First-principles data

crystal	symmetry	case	method	remark	result	experiment
tellurium dioxide (TeO₂)	P-42₁m, tetragonal	-	HSE06+D3(BJ)	-	calculated minimum direct band gap 4.967 eV	TeO2 (alpha-TeO2 (paratellurite), P41212): smallest direct gap = 3.79 eV (powder, diffuse reflectance spectroscopy)
BaGa₂In₂O₇	R32, rhombohedral	-	r2SCAN meta-GGA	-	volume 20.1 Å³ per atom	-
In₆As₅Sb	P3m1, trigonal	-	r2SCAN meta-GGA	-	formation energy -0.35 eV atom⁻¹	-
YFeB	P4/nmm, tetragonal	-	DFT-LDA	doubtful	volume 15.1 Å³ per atom	-
Ge₃Sb₂Se₃Te₃	R3m, rhombohedral	-	PET-OMat-S (machine-learned potential)	doubtful: it includes the strain energy of another functional's geometry	formation energy -0.13 eV atom⁻¹	-
Sc₂BC₂	I4/mmm, tetragonal	under biaxial strain of +0.75% in the (001) plane	DFT (PBEsol)	-	density of states N(E) averaged over approximately EF ± 0.2 eV 0.372 states/eV per atom; strain energy 1.440 meV atom⁻¹; average of the two in-plane principal stresses (tension taken as positive) 2.712 GPa	-
Cu4Cl2IBr	I-4	-	HSE06 hybrid DFT	-	formation energy -0.56 eV atom⁻¹	-
C18H4Cl4N4S4	P-1	at 2 GPa	DFT-LDA	-	harmonic mean of the directional hole effective masses 1.032 m_e	-
SeBr3	Cm	on the lattice of TeBr3	HSE06+D3	-	calculated band gap Eg 2.29 eV	-
ordered Al₀.₅Ga₀.₅B₂	Immm, orthorhombic	-	DFT (PBEsol)	-	volume 8.9 Å³ per atom	-
VNi	Amm2, orthorhombic	-	SevenNet-0 (machine-learned potential)	without LO-TO splitting	highest phonon wavenumber at q = 0 (without LO–TO splitting) 228 cm^-1	-
TaRuNi₄	F-43m, cubic	-	DFT-LDA	-	calculated band gap Eg 0.00 eV	-
MnRuCoGa	R3m, rhombohedral	-	SevenNet-l3i5 (machine-learned potential)	-	formation energy -0.28 eV atom⁻¹	-
hcp Ta	P63/mmc	-	MACE-MPA-0 (machine-learned potential)	-	volume 18.6 Å³ per atom	Ta (P-421m): volume = 18.34 Å³/atom (diffraction)
YScTe₄	C2/m, monoclinic	-	DFT (PBEsol)	-	volume 27.4 Å³ per atom	-
Na₂AgTlF₆	R3, rhombohedral	under biaxial strain of -2% in the (11-20) plane	HSE06 hybrid DFT	doubtful	harmonic mean of the directional hole effective masses 8.343 m_e	-
pyrochlore Y₂Mo₂O₇	-	at 15 GPa	PET-OMat-S (machine-learned potential)	-	volume 11.8 Å³ per atom	Y2Mo2O7 (Fd-3m) at ambient pressure: volume = 12.17 Å³/atom (diffraction)
Ti₃NbRu₃Co	Amm2, orthorhombic	-	r2SCAN meta-GGA	-	density of states N(E) averaged over approximately EF ± 0.2 eV 0.423 states/eV per atom; spin polarization P close to the Fermi level 32.08 %; largest single-site spin moment (m_max) 1.615 μB	-
ZrV₃S₅Te₃	P3m1, trigonal	-	DFT-LDA	doubtful: it includes the strain energy of another functional's geometry	formation energy -0.93 eV atom⁻¹	-
Cu₂CdSnSe₃Te	Ama2, orthorhombic	-	PET-OMAD-S (machine-learned potential)	-	shear sound speed (polycrystalline) 1.767 km/s; Debye temperature from elastic wave velocities 201.4 K	-
Rb₃KIn₄Sb₄H₄	R3m, rhombohedral	-	r2SCAN meta-GGA	-	formation energy -0.39 eV atom⁻¹	-
CaNiCl₆	R-3, rhombohedral	-	HSE06 hybrid DFT	-	calculated minimum direct band gap 1.966 eV; Hill shear modulus 12.87 GPa; VRH Young's modulus 32.88 GPa; elastic constant C11 38.38 GPa; elastic constant C12 10.47 GPa; elastic constant C13 19.85 GPa	-
LuInSe₂	R-3m, rhombohedral	-	SevenNet-0 (machine-learned potential)	-	formation energy -1.28 eV atom⁻¹	-
TaPt₃	Pm-3m, cubic	-	DFT (PBEsol)	-	incompressibility 292 GPa	-
La8P4Se2S	C2/m	-2.4% uniaxial strain along [010]	r2SCAN meta-GGA	-	volume 28.8 Å³ per atom	-
LiLuO₂	I4₁/amd, tetragonal	under biaxial strain of +1.5% in the (110) plane	TASK	-	conduction-band effective mass 0.48 m_e	-
BaSbAsO6	P312	-	SCAN	doubtful	harmonic mean of the directional hole effective masses 3.076 m_e	-
elpasolite Cs₂KVF₆	-	-	DFT-LDA	-	net magnetic moment μ 0.20 μB per atom	-
ZrTi₂S₃Se₃	Cm, monoclinic	-	HSE06+D3(BJ)	-	calculated minimum direct band gap 0.715 eV	-
C₄H₅F₂NO₂	P2₁/c, monoclinic	at 3 GPa	r²SCAN+D3(BJ)	-	lattice constant a 8.868 Å; b 4.912 Å; lattice parameter c 10.10 Å; mass density 2.078 g/cm3; average nearest-neighbor distance ⟨dNN⟩ 1.176 Å; shortest C–neighbor distance in the first coordination shell 1.082 Å	C4H5F2NO2 (P21/c): a = 9.27, b = 5.338, c = 10.816 Å (single crystal, 293 K, single-crystal X-ray diffraction, on the paper's own axes)
MnNi₃	P6₃/mmc, hexagonal	-	PET-OMat-S (machine-learned potential)	-	formation energy -0.10 eV atom⁻¹	-
rock-salt indium arsenide	Fm-3m, cubic	at 4 GPa	HSE06 hybrid DFT	-	calculated band gap Eg 0.00 eV	InAs (F-43m) at ambient pressure: band gap = 0.35 eV (298 K)